Computed values

* BiGaO3 [R3c]: MACE-MPA-0 (machine-learned potential) volume 13 Å³ per atom
* LaLuAl₂O₆ [P-3m1], 9 GPa: r²SCAN mean electron mass 0.41 electron masses
* ordered Hf₀.₄Ti₀.₆N [C2/m]: GGA-PBEsol density of states within about 0.2 eV of the Fermi level 0.396 states/eV per atom
* Ti₃TaSi₃Ge [Pm]: PET-OMat-S (machine-learned potential) lowest optical phonon at the zone centre (negative if imaginary) 121.0 cm⁻¹
* ordered PbS₀.₅Se₀.₅ [R-3m], 1.5 GPa: GGA-PBEsol change in volume -2.461 %
* ordered Sn₀.₂₅Ge₀.₅Si₀.₂₅O₂ [Cmm2], (001) biaxial strain, ε = -1%: vdW-DF-cx hole mass (harmonic mean over directions) 1.396 m_e
* CaSnO₃ [R3m]: PBE+D3(BJ) (remark: doubtful: it includes the strain energy of another functional's geometry) energy relative to the Pm-3m structure -15.39 meV/atom
* B20 RuGe [P2₁3], (111) biaxial strain, ε = +2%: GW (G₀W₀@PBE) (remark: doubtful: the step to a band edge, which was taken from another method's bands, may not hold here) theoretical smallest direct gap 0.291 eV [measured: unstrained RuGe (B20 cubic, P213): band gap = 0.15 eV (ceramic, electrical resistivity)]